When C40 TaGe2 in P6422 is calculated with optB88-vdW, the density of states N(E) averaged over approximately EF ± 0.2 eV is 0.370 states/eV per atom.
When Ge5SSe2Te2 in R-3m is calculated with HSE06, the computed minimum direct energy gap is 0.433 eV.
When MgAl2S4 in P-42m is calculated with PBEsol, the E_f is -1.18 eV per atom.
When InAl3N2P2 in P3m1 (at the lattice parameters of GaAl3N2P2) is calculated with r2SCAN (remark: doubtful: the gap is so narrow that the bands may be crossed or inverted), the computed VBM–CBM gap is 0.04 eV.
We ran r2SCAN on ZrNiSi2 in P4/nmm and found that its density ρ is 5.632 g/cm3, its nearest-neighbor distance averaged over all atoms is 2.488 Å, its lattice constant a is 3.681 Å, its c lattice constant is 8.969 Å and its average distance from the Zr site to its 12 nearest neighbors is 2.864 Å.
When ZrPd5 in Cmmm is calculated with AM05, the density of states N(E) averaged over approximately EF ± 0.2 eV is 0.452 states/eV per atom.
When Cs3KH4O4 in P1 is calculated with PBEsol (remark: doubtful: it relaxed to a cell whose proportions differ from the given one's by over 8%), the electron band mass is 0.37 m_e.
When LaInSeS in Pm is calculated with HSE06, the computed VBM–CBM gap is 0.61 eV.
When BaMnNiSbAs in C222_1 is calculated with PBEsol, the Poisson's ratio νH in the Hill approximation is 0.321, the isotropic aggregate VP is 3.613 km s⁻¹, the aggregate shear-wave velocity VS is 1.855 km s⁻¹ and the elastic-constant Debye temperature TD is 221.5 K.
When Be4SO3 in Amm2 is calculated with HSE06, the computed VBM–CBM gap is 4.17 eV.
In experiments on unstrained CdTe (F-43m), a = 6.481 Å and the density is 5.85 g/cm³ (300 K). We ran r2SCAN on zinc-blende CdTe in F-43m (-2% biaxial strain in the (111) plane) and found that its lattice constant a is 6.508 Å, its density ρ is 5.790 g/cm3, its nearest-neighbor distance averaged over all atoms is 2.815 Å, its min. Te–1NN distance is 2.815 Å, its d_max from Te to its first coordination shell is 2.829 Å and its relative change in the (111) interplanar spacing is 1.636 %.
When YZrP2 in R-3m is calculated with LDA, the E_f is -1.60 eV per atom.